formula, symmetry, case, experimental value, functional, remark, calculated lowest direct bandgap [eV]
Mn2Mo3O8, P63mc, -, -, revPBE+D3, D3 may have made this false, 0.78
wulfenite (PbMoO4), "I41/a, tetragonal", geometry optimized with r2SCAN, -, DD-RSH-CAM with spin-orbit coupling, -, 4.53
Tm2CdS4, "Fd-3m, cubic", geometry optimized with r2SCAN, band gap 2.4 eV (spinel), LC-ωPBE, 4f levels left out, 7.00
BaNd2CuO5, "P4/mbm, tetragonal", -, -, r²SCANh, 4f levels left out, 3.51
phenacite-type Ge3N4, -, -, -, PBE0, -, 4.48
MgAl2O4 spinel, "Fd-3m, cubic", geometry optimized with r2SCAN, -, HISS, -, 8.38
Ba6Al4(B6O13)(B6O14)(BO3)2, "P-1, triclinic", -, -, PBE0, -, 7.01
TlBiTe2, "R-3m, rhombohedral", geometry: r2SCAN-rVV10, -, G0W0@r²SCAN, -, 0.78
KH, Fm-3m, -, -, vdW-DF2, -, 3.54
Cs2HgSn3Se8, "P212121, orthorhombic", -, band gap 1.96 eV (orthorhombic), r²SCAN0, -, 3.02
Hg3AsS4Cl, "P63mc, hexagonal", geometry optimized with r2SCAN, -, PBE0, -, 3.41
rutile FeF2, -, -, -, r²SCAN+rVV10, -, 1.28
Cu2CoSnS4, I-42m, -, -, HSE, -, 1.70
galena (PbS), -, -, "smallest direct gap 0.41 eV (rocksalt, 300 K, direct)", HSE, -, 0.89
Sr(NO3)2, "Pa-3, cubic", -, -, rev-vdW-DF2, -, 3.77
Li(H2SeO3)(HSeO3), "Pc, monoclinic", -, "optical gap 4.9 eV (single crystal, 293 K, optical absorption edge)", PBE0, -, 6.82
ZnAs, "Pbca, orthorhombic", -, -, PBE0, -, 1.93
orpiment (As2S3), -, geometry: r2SCAN-rVV10, "As2S3 (phase not stated): smallest direct gap 2.8 eV (single crystal, absorption)", LC-ωPBE, -, 7.75
kesterite-type Cu2ZnGeS4, -, geometry optimized with r2SCAN, "band gap 2.25 eV (single crystal, spectroscopic ellipsometry at room temperature)", DD-RSH-CAM with spin-orbit coupling, -, 2.42
NaSc(SeO3)2, "Pnma, orthorhombic", geometry optimized with r2SCAN, "optical gap 5.5 eV (298 K, UV-vis diffuse reflectance)", G0W0@r²SCAN, -, 6.64
Mg2Pb, "Fm-3m, cubic", geometry optimized with r2SCAN, -, QSGW, -, 0.72
AlSb, F-43m, on the r2SCAN+rVV10 structure, smallest direct gap 2.2 eV (Gamma-point gap), LC-ωPBE, -, 6.74
Rb(H2SeO3)(HSeO3), "P212121, orthorhombic", -, "optical gap 4.84 eV (single crystal, 293 K, optical absorption edge)", r²SCAN+rVV10, -, 4.60
beta-LiGaO2, -, geometry optimized with r2SCAN, band gap 5.2 eV, B3LYP, -, 5.43